Calculated properties

Ti2W7 in P-3m1, trigonal, uniaxial [1-100] strain of +3.6%, laterally clamped / r²SCAN / average nearest-neighbor distance 2.692 Å / minimum distance from Ti to its nearest neighbors 2.730 Å / distance from Ti to its farthest first-shell neighbor 3.236 Å
Co3Pd4Ni in Pmm2, -1% uniaxial strain along [010] / r²SCAN / net magnetic moment μ 1.03 Bohr magnetons per atom
CuMnO2 in P-1, triclinic, ε_biax = +1% in the (001) plane / GGA-PBEsol / average volume per atom 11.3 A^3/atom [experiment: unstrained CuMnO2 (C2/m): volume = 11.38 Å³/atom (diffraction)]
KRbCd2Ir2Cl12 in C2, monoclinic / r²SCAN / unit-cell edge length a 15.52 Å / cell length b 11.32 Å / unit-cell parameter c 6.538 Å / density 3.692 g cm⁻³ / average nearest-neighbor distance 2.482 Å / β (conventional cell) 114.8 degrees
InF3 (indium(III) fluoride) in R-3c, rhombohedral / DFT-LDA / average volume per atom 13.5 A^3/atom [experiment: volume = 15.19 Å³/atom (diffraction)]
L12 TiPd3, under uniaxial strain of -3.6% in the [111] direction / HSE12s / electronic DOS in a window of about ±0.2 eV centered on the Fermi energy 0.252 states/eV per atom / avg. Fermi velocity vF 5.266 10⁵ m/s
Pt3AgSi6 in R-3m, rhombohedral / r²SCAN / calculated band gap Eg 0.00 eV
36H-silicon carbide, under uniaxial strain of +4.5% in the [0001] direction / HSE / calculated direct band gap 3.898 eV / strain energy per atom 34.61 meV/atom / uniaxial tensile stress (negative in compression) 23.25 GPa [experiment: unstrained SiC (3C, F-43m): smallest direct gap = 6.0 eV (298 K)]
AgAu3In4O8 in R-3m / BLYP / calculated band gap Eg 0.26 eV
CrRh4NiAl2 in P4/mmm, tetragonal, same cell size and shape as CrRh4NiGa2 / r²SCAN / net magnetic moment μ 0.64 Bohr magnetons per atom
IrGe in Pnma, orthorhombic, 6 GPa / r²SCAN / unit-cell edge length a 5.571 Å / cell length b 3.479 Å / unit-cell parameter c 6.264 Å / density 14.49 g cm⁻³ / average nearest-neighbor distance 2.471 Å / minimum distance from Ge to its nearest neighbors 2.471 Å [experiment: IrGe (Pnma): a = 5.6, b = 3.494, c = 6.287 Å (295 K, powder X-ray diffraction, on the paper's own axes)]
SrCd2Br6 in C2/m / r²SCAN / average volume per atom 34.1 A^3/atom
Zn3SiS2F6 in P-3m1 / HSE06+D3 / density 3.426 g cm⁻³ / average nearest-neighbor distance 1.897 Å / unit-cell edge length a 7.111 Å / unit-cell parameter c 4.454 Å / Zn-site bond length averaged over the 2 nearest neighbours 2.177 Å
Al7NP3As3 in R3m, rhombohedral / GGA-PBEsol / average volume per atom 20.0 A^3/atom
VWAs2 in Pmc2_1, orthorhombic / GGA-PBEsol / frequency of the lowest Γ-point optical mode (negative values denote imaginary frequencies) 109.5 cm⁻¹
Te2PtS6 in C2/m, monoclinic, uniaxial [010] strain of +1.5%, laterally clamped / optPBE-vdW / strain energy per atom 1.762 meV/atom / uniaxial tensile stress (negative in compression) 1.640 GPa
beta-beryllia / DFT-LDA / static dielectric constant 6.6 [experiment: BeO (P63mc): static permittivity = 7.35 (293 K, dielectric measurement at 2 MHz)]
InSeBr (indium selenide bromide) in P6_3mc, hexagonal / DD-r2SCANH / calculated direct band gap 3.076 eV
Rh3Pt2Ni in P3m1, trigonal / HSE (remark: not the ground state) / calculated band gap Eg 0.00 eV
MgS (magnesium sulphide) in P3m1, trigonal / HSE / calculated band gap Eg 4.54 eV
LaIrPdSb2 in P4/nmm, tetragonal, under uniaxial strain of -4.5% in the [001] direction / HSE / calculated band gap Eg 0.00 eV
Cd4GeSiO8 in P2/m, +1.6% biaxial strain in the (010) plane / GLLB-SC / mh* (harmonic average over directions) 1.909 m0
CoGaAl in P42/mmc, +1% uniaxial strain along [001] / GGA-PBEsol / average volume per atom 14.5 A^3/atom
RhPdAs in P-62m, hexagonal, under uniaxial strain of -1% in the [0001] direction / r²SCAN / average transverse strain 0.339 %
CdBr2 (cadmium(II) bromide), freestanding sheet, uniaxial strain εyy = -1%, y in-plane and ⊥ shortest lattice vector / GGA-PBEsol / ionisation energy 7.13 eV
CdBH5 in C2/c, monoclinic / GGA-PBEsol / average volume per atom 9.6 A^3/atom
Y2NiZn in P4/mmm, tetragonal / AM05 / electronic DOS in a window of about ±0.2 eV centered on the Fermi energy 0.609 states/eV per atom / avg. Fermi velocity vF 4.302 10⁵ m/s
Nb5Co2 in I4/mmm, tetragonal / GGA-PBEsol (remark: without LO-TO splitting) / highest Γ-point phonon frequency 241 cm⁻¹
SrAlGeH in P3m1, trigonal, ε_biax = -1% in the (10-10) plane / SevenNet-0 (machine-learned potential) / strain energy per atom 0.788 meV/atom / mean in-plane stress σ∥ (positive = tensile) -0.645 GPa
BaCaSn2O6 in P4/mmm, tetragonal / AM05 / heat of formation -2.21 eV atom⁻¹
Ba3Ga2Ge2 in Immm, orthorhombic, same cell size and shape as Ba3Al2Ge2 / r²SCAN / Debye temperature from elastic wave velocities 219.1 K
K3AsS4 in I-43m / HSE / calculated direct band gap 3.332 eV / mh* (harmonic average over directions) 1.511 m0